First-principles data

Formula, Space group, Case, Theory, Volume [Å³/atom], lab value
Na2PtH4, I4/mmm, -, PBE0, 13.2, volume 13.49 Å³/atom (diffraction)
Sc2MgIr2Sb2, I-42d, -, DFT-r2SCAN, 19.0, -
K2Na2CaP14, R-3, -, DFT-HSE06, 29.2, -
Sc5Zr2N8, Immm, -, DFT-r2SCAN, 12.3, -
RhVO4, P-42_1m, NSP calculation, r2SCAN+U, 10.1, -
MgAl2SiAs4, I-42m, -, DFT-r2SCAN, 23.1, -
L12 FePt3, Pm-3m, -, DFT-r2SCAN, 14.7, volume 14.42 Å³/atom (diffraction)
SrCa4SnSi2O8I4, P1, -, DFT-r2SCAN, 21.9, -
Hf3RuOs2, P4/mmm, -, DFT-r2SCAN, 16.9, -
BeGeP2, I-42d, -, DFT-r2SCAN, 17.5, -
Sc7O8, Fm-3m, -, DFT-r2SCAN, 11.4, -
Ti11N20, P4/mmm, -, DFT-r2SCAN, 10.7, -
PoSe3, P2/m, -, optB86b-vdW, 27.3, -
MgCd3Ge2Te3Se3, R3m, -, r2SCAN+rVV10, 28.5, -
RuO2F2, Cmce, -, HSE06+D3, 13.2, -
SmHgW2O8, P-1, -, DFT-r2SCAN, 15.5, -